When monoclinic lutetium tin tantalum oxide LuSnTaO6 (space group P21/c, #14) is calculated with DFT-r2SCAN, the volume per atom is 12.2 Å3/atom.

When NiCrF6 (space group Fm-3m) is calculated with DFT-r2SCAN, the volume per atom is 13.7 Å3/atom.

We ran DFT-r2SCAN on tetragonal sodium strontium gold oxide NaSr2AuO4 (space group P4/mmm, #123) and found that its volume per atom is 14.8 Å3/atom.

We ran DFT-r2SCAN on hexagonal calcium gold silicide CaAuSi (space group P-6m2, #187) and found that its volume per atom is 21.3 Å3/atom.

We ran r2SCAN0 on CaGeF6 (space group Fm-3m) and found that its volume per atom is 16.2 Å3/atom.

In the lab, BiB3O6 (C2) shows a volume of 11.13 Å³/atom (diffraction). We ran r2SCAN+D4 on α-BiB3O6 (space group C2) and found that its volume per atom is 11.0 Å3/atom.

When SrMnSbAs (space group I4/mmm) is calculated with DFT-r2SCAN, the volume per atom is 25.7 Å3/atom.

When monoclinic cesium silver fluoride Cs2Ag2F9 (space group C2/m, #12) is calculated with r2SCAN+rVV10, the volume per atom is 18.1 Å3/atom.

When LiVO2 (space group P3m1) is calculated with r2SCAN+U, the volume per atom is 9.7 Å3/atom.

When monoclinic potassium mercury oxide K2Hg3O4 (space group C2/m, #12) is calculated with DFT-r2SCAN, the volume per atom is 21.4 Å3/atom.

We ran r2SCAN+U on monoclinic lithium cobalt ruthenium oxide Li13Co6RuO20 (space group Cm, #8) and found that its volume per atom is 8.1 Å3/atom.

Experimentally, ZnSO4 (Pnma) has a volume of 11.55 Å³/atom (diffraction). When trigonal ZnSO4 (space group P3121, #152) (non-spin-polarized) is calculated with DFT-r2SCAN, the volume per atom is 13.1 Å3/atom.

When orthorhombic tantalum ruthenium boride Ta4RuB4 (space group Immm, #71) is calculated with DFT-PBE, the volume per atom is 11.7 Å3/atom.

When orthorhombic lithium iron oxide LiFeO3 (space group Fddd, #70) is calculated with r2SCAN+U, the volume per atom is 9.5 Å3/atom.

We ran r2SCAN+U on CoRuO4 (space group I41md) and found that its volume per atom is 9.6 Å3/atom.

When rhombohedral rubidium antimonide Rb3Sb7 (space group R3m, #160) is calculated with HSEsol, the volume per atom is 43.1 Å3/atom.

When monoclinic K2P4S11 (space group C2, #5) is calculated with r2SCAN+rVV10, the volume per atom is 24.3 Å3/atom.

We ran DFT-r2SCAN on orthorhombic intermetallic Hf4Ni3Au (space group Amm2, #38) and found that its volume per atom is 17.0 Å3/atom.

When monoclinic Al2SiO2N2 (space group Pm, #6) is calculated with DFT-r2SCAN, the volume per atom is 10.9 Å3/atom.

When BaAg2SnSe4 (I222) is measured, the volume is 27.81 Å³/atom (298 K, diffraction). When BaAg2SnSe4 (space group I222) is calculated with r2SCAN+rVV10, the volume per atom is 27.8 Å3/atom.

When trigonal titanium nitride Ti9N (space group P-31m, #162) is calculated with DFT-r2SCAN, the volume per atom is 15.9 Å3/atom.

We ran DFT-r2SCAN on double half-Heusler Ti2FeNiSb2 and found that its volume per atom is 16.9 Å3/atom.

We ran DFT-r2SCAN on NiSiP2 (space group P-4m2) and found that its volume per atom is 16.7 Å3/atom.

We ran r2SCAN0 on hexagonal perovskite CsMgCl3 and found that its volume per atom is 28.4 Å3/atom.